First-principles data

Within RPBE, orthorhombic CdMgTeSe (space group I212121) (remark: doubtful: it includes the strain energy of another functional's geometry) is found to have a ΔEf of -0.8 eV atom⁻¹.

Within DFT-PBE, rhombohedral AlInCdO4 (space group R3m) is found to have a theoretical direct band gap of 1.084 eV.

A (11-20) slab of trigonal Cd2CaP2 (space group P-3m1) (8.6 Å film) was studied in DFT-r2SCAN, where its ionization potential (IP) equals 4.5 eV.

A (001) slab of rock-salt YN (14.6 Å film) was studied in HSE06@PBE, where its ionization potential (IP) equals 3.9 eV.

The (010) surface of GeSc2Se2Te2 (space group Imm2) (8.5 Å film) was studied in DFT-PBEsol, where its E_vac − E_CBM equals 4.2 eV.

chalcopyrite CdGeAs2 (space group I-42d) was studied in SevenNet-0+D3(BJ) (machine-learned potential), where its average volume per atom equals 25 Å³/atom.

tetragonal Pd3RhCoFe5 (space group P4mm) was studied in PW91 (remark: doubtful: it includes the strain energy of another functional's geometry), where its alloy formation enthalpy from the P4/mmm parent compounds Fe5Co2Pd3 and Fe5Rh2Pd3 equals -1.136 meV atom⁻¹.

trigonal TaZr2C3 (space group P-3m1) was studied in DFT-r2SCAN, where its ΔEf equals -1.0 eV atom⁻¹.

A 2D sheet of hexagonal ordered In0.5Ga0.5S (space group P63mc) (3 layers) was studied in DFT (LDA) (remark: doubtful), where its ionization potential (IP) equals 6.5 eV.

Within rev-vdW-DF2, a sheet of WSeTe (space group P-3m1) (2 layers) is found to have an E_vac − E_CBM of 3.5 eV.

Within DFT (LDA), a 2D sheet of tetragonal Pb3SnO4 (space group I4mm) (2 layers) (remark: doubtful) is found to have an ionization potential (IP) of 3.8 eV.

Within DFT (LDA), trigonal ordered In0.5Ga0.5Sb (space group P3m1) (remark: doubtful: it includes the strain energy of another functional's geometry) is found to have a ΔEf of -0.1 eV atom⁻¹.

trigonal Al4ZrHf3N8 (space group P-3m1) was studied in DFT-PBE, where its mass density equals 8.404 g/cm3, its average distance from each atom to its closest neighbor equals 2.136 Å, its unit-cell parameter a equals 6.004 Å, its c-axis lattice parameter equals 5.360 Å, its average distance from Zr to its 6 nearest neighbors equals 2.318 Å and its average distance from Hf to its 6 nearest neighbors equals 2.287 Å.

A (11-20) slab of trigonal Al2NP (space group P3m1) (5.2 Å film) was studied in DFT-PBEsol, where its ionization potential (IP) equals 5.4 eV.

Within r2SCAN+rVV10, a 2D sheet of rhombohedral GaS (space group R-3m) (1 layer) is found to have an ionization potential (IP) of 6.5 eV. In the lab, GaS (P63/mmc) shows an ionisation energy of 6.5 eV (ultraviolet photoemission in ultrahigh vacuum).

A 2D sheet of 3R-WS2 (3 layers) was studied in PBE+D3(BJ), where its cleavage energy Ecl equals 0.6 J/m².

Within DFT-PBE, a neutral scandium-site vacancy (V_Sc) (site 3 of 3) in orthorhombic InSc6N7 (space group Immm) (28-atom cell, from the pure elements) is found to have a defect formation enthalpy ΔHf of 9.0 eV.

Within DFT-PBE, a (100) slab of orthorhombic LiAgS (space group Cmcm) (9.0 Å film) is found to have an ionization potential (IP) of 5.3 eV.

A (001) slab of FeB-type TiB (11.3 Å film) was studied in DFT-r2SCAN, where its density of states within about 0.2 eV of the Fermi energy equals 0.601 states/eV per atom.

Within PBE+D2, boron incorporated on the oxygen sublattice (B_O) in spinel Ti2LiO4 (space group Fd-3m) (12.5% B) is found to have a density of states within about 0.4 eV of the Fermi energy of 0.329 states/eV per atom.

rhombohedral ordered PdSe0.25S1.75 (space group R3) was studied in DFT-PBE, where its mass density equals 5.611 g/cm3, its average distance from each atom to its closest neighbor equals 2.227 Å, its unit-cell parameter a equals 8.470 Å, its c-axis lattice parameter equals 10.42 Å, its average distance from Se to its 4 nearest neighbors equals 2.484 Å and its average distance from S to its 4 nearest neighbors equals 2.423 Å.

Within DFT-HSE06, a (11-20) slab of rhombohedral SnMgN2 (space group R3m) (5.1 Å film) is found to have a theoretical direct band gap of 1.173 eV. In the lab, bulk SnMgN2 (alloy, Fm-3m) shows a band gap of 2.3 eV.

Within DFT-PBEsol, a (11-20) slab of trigonal NbTaC (space group P3m1) (6.2 Å film) is found to have a density of states within about 0.2 eV of the Fermi energy of 0.922 states/eV per atom.

Vanadium incorporated on the hafnium sublattice (next to 1 C and 2 N) in orthorhombic Hf4CN (space group Cmmm) (25% V) was studied in DFT-PBEsol, where its density of states within about 0.4 eV of the Fermi energy equals 0.556 states/eV per atom.

Within DFT-r2SCAN, cadmium incorporated on the indium sublattice (Cd_In) (next to 3 N) in monoclinic GaIn3N3As (space group Pm) (16.7% Cd) is found to have a unit-cell parameter a of 6.185 Å, a b-axis lattice constant of 3.454 Å, a c-axis lattice parameter of 6.371 Å, a mean dopant–neighbour distance over the 3 closest atoms of 2.231 Å and a relative change in mean atomic volume of -0.927 %.

Within revPBE+D3(BJ), Al6AsNSb4 (space group P3m1) is found to have a density of states within about 0.4 eV of the Fermi energy of 0.117 states/eV per atom.

A neutral Si vacancy (next to 3 Ge, 2 Si and 5 W) in W2GeSi3 (space group Amm2) (36-atom cell, from the pure elements) was studied in PET-OMat-S (machine-learned potential), where its defect formation enthalpy ΔHf equals 1.6 eV.

The (11-20) surface of AgInGe2O6 (space group R-3) (5.2 Å film) was studied in AM05, where its theoretical direct band gap equals 1.189 eV.

Within revPBE, a (101) slab of L10 FeNi (space group P4/mmm) (8.2 Å film) is found to have a magnetic moment of 1.7 μB per atom.

Within DFT-PBEsol, the (100) surface of Ag2S (space group Cmcm) (4.6 Å film) is found to have an average distance from each atom to its closest neighbor of 2.355 Å, a slab thickness d between the centres of the outermost atoms of 3.818 Å and a minimum nearest-neighbour distance of 2.342 Å.

A neutral zirconium-site vacancy (V_Zr) in rhombohedral ordered Hf0.6Zr0.4N (space group R-3m) (30-atom cell, from the pure elements) was studied in r2SCAN+SOC (remark: doubtful: it includes the strain energy of another functional's geometry), where its defect formation enthalpy ΔHf equals 2.4 eV.

Within DFT-PBE, a neutral lutetium-site vacancy (V_Lu) in rhombohedral LuRbOS (space group R3m) (28-atom cell) is found to have a total magnetization of the cell of 1 μ_B and a largest single-site spin moment (m_max) of 0.253 μ_B.